| crystal | space group | theory | result | experiment |
|---|---|---|---|---|
| Eu3SbBr3 | Pm-3m | r²SCAN | formation energy -1.95 eV per atom | - |
| BaSr3Nb2Mo2O12 | P-4 | r2SCAN+rVV10 | magnetic moment per atom 0.00 Bohr magnetons per atom | - |
| cesium copper magnesium selenide (CsCuMg2Se3) | P4_2/mmc | HSE | magnetic moment per atom 0.00 Bohr magnetons per atom | - |
| PbNb5Se8 | C2/m | r²SCAN | calculated density 7.31 g/cm^3; decomposition energy (negative if stable) 87 meV atom⁻¹; cohesive energy 4.84 eV per atom; electronic density of states at the Fermi level N(EF) 0.33 per eV per atom | - |
| MgFe2Ni6Ge4 | P6/mmm | r²SCAN | calculated density 7.76 g/cm^3; decomposition energy (negative if stable) 132 meV atom⁻¹; cohesive energy 4.32 eV per atom; electronic density of states at the Fermi level N(EF) 0.46 per eV per atom | - |
| HgSO4 | I-4 | r2SCANh | computed electronic band gap 3.03 eV | HgSO4 (Pmn21): band gap = 4.13 eV (298 K, UV-Vis-NIR transmittance) |
| TaTc2Al | Fm-3m | r²SCAN | V/N 15.0 A^3/atom | - |
| intermetallic LiMg24Zr4 | I-43m | r²SCAN | magnetic moment per atom 0.00 Bohr magnetons per atom | - |